We ran rVV10 on Bi2S2Te [C2/m, #12] (-1.5% uniaxial strain along [100]) (remark: doubtful: it relaxed to a cell whose proportions differ from the given one's by over 8%) and found that its atomic volume is 29.6 Å³/atom.
We ran r²SCAN+rVV10 on Zr2N2Te [P6_3/mmc, #194] (+2% biaxial strain in the (0001) plane) and found that its atomic volume is 17.0 Å³/atom.
When NaBiHf2O6 [Imm2] (+1% uniaxial strain along [001]) is calculated with HSE06, the atomic volume is 13.3 Å³/atom.
When Fe4SiGe3 [Im-3m, #229] is calculated with vdW-DF2, the atomic volume is 12.7 Å³/atom.
We ran HSE06 on LuCoPO [P4/nmm, #129] (+1.5% biaxial strain in the (001) plane) and found that its atomic volume is 14.1 Å³/atom.
When HfZrMoCu [F-43m, #216] is calculated with r²SCAN, the atomic volume is 17.7 Å³/atom.
When CsC [Immm, #71] is calculated with r²SCAN, the atomic volume is 35.5 Å³/atom.
When Na3AgF3Br [Pm-3m, #221] is calculated with PBEsol, the atomic volume is 17.0 Å³/atom.
When B2Al4P5As [P3m1, #156] (+1.5% biaxial strain in the (0001) plane) is calculated with PBEsol, the atomic volume is 18.2 Å³/atom.
We ran PET-OMAD-S (machine-learned potential) on LaVO4 [I4_1/a, #88] and found that its atomic volume is 13.6 Å³/atom. Measurements on LaVO4 (P21/c) find a volume of 13.91 Å³/atom (diffraction).
We ran PBEsol on VRh [Pmma, #51] and found that its atomic volume is 13.2 Å³/atom. As measured, VRh (P4/mmm) has a volume of 13.58 Å³/atom (diffraction).
When NbWRu6Si4 [I4/mmm, #139] is calculated with HISS, the atomic volume is 12.9 Å³/atom.
When two-layer pseudowollastonite (CaSiO3) (+2% biaxial strain in the (001) plane) is calculated with PBEsol, the atomic volume is 13.4 Å³/atom. In experiments on unstrained CaSiO3 (C2/c), the volume is 13.27 Å³/atom (diffraction).
We ran PET-MAD-S 1.6+D3(BJ) (machine-learned potential) on BaRaSe2 [P4/mmm, #123] (1 + 1 superlattice) and found that its atomic volume is 37.5 Å³/atom.
We ran PET-MAD-S 1.6 (machine-learned potential) on ScBiO3 [R-3, #148] and found that its atomic volume is 13.8 Å³/atom. Experimentally, ScBiO3 (C2) has a volume of 13.73 Å³/atom (diffraction).
When Co2N [Pnnm, #58] is calculated with HISS (remark: doubtful: it relaxed to a cell whose proportions differ from the given one's by over 8%), the atomic volume is 8.7 Å³/atom. Measurements on Co2N (Pnnm) find a volume of 9.52 Å³/atom (diffraction).
When Tl3VO4 [Imm2, #44] (+1.5% uniaxial strain along [100]) is calculated with MACE-MPA-0 (machine-learned potential), the atomic volume is 22.1 Å³/atom.
When GaAl4As5 [R3m] is calculated with PET-OMAD-S+D3(BJ) (machine-learned potential), the atomic volume is 22.2 Å³/atom.
When Zn7Se2Te5 [R3m, #160] is calculated with HSE06, the atomic volume is 27.3 Å³/atom.
We ran vdW-DF3-opt1 on InGa3PSb2As [Pmm2, #25] and found that its atomic volume is 26.4 Å³/atom.
When LaNi2PN [Cmcm, #63] is calculated with SOGGA11, the atomic volume is 14.1 Å³/atom.
We ran rMS-RPBEl on TaV2Ru [F-43m, #216] and found that its atomic volume is 14.4 Å³/atom.
We ran PBEsol on ZnInGaTe4 [I-4, #82] and found that its atomic volume is 31.1 Å³/atom.
We ran r²SCAN on Nb4NiRu [P2/m] and found that its atomic volume is 16.2 Å³/atom.
When GaAl2SbAs2 [Imm2] is calculated with LDA, the atomic volume is 24.1 Å³/atom.
When KTlIn2Cl4 [P2/m, #10] is calculated with r²SCAN, the atomic volume is 32.5 Å³/atom.
We ran r²SCAN+D3(BJ) on Ta2ZnC [R-3m, #166] and found that its atomic volume is 14.0 Å³/atom.
When SeO2 [Pmc2_1, #26] is calculated with HSE06+D3, the atomic volume is 14.9 Å³/atom. As measured, SeO2 (P42/mbc) has a volume of 14.75 Å³/atom (286 K, diffraction).
When MnIr3 [P4/mmm] (+2.25% biaxial strain in the (110) plane) is calculated with PET-OMat-S (machine-learned potential) (remark: not the ground state), the atomic volume is 14.4 Å³/atom.
We ran vdW-DF2 on SrMgO2 [R-3m, #166] and found that its atomic volume is 13.9 Å³/atom.
When Pt5CdP [P4/mmm, #123] is calculated with vdW-DF3-opt1, the atomic volume is 15.6 Å³/atom.
When Cs2K2Mg4SbP3 [I4mm, #107] is calculated with r²SCANh, the atomic volume is 29.4 Å³/atom.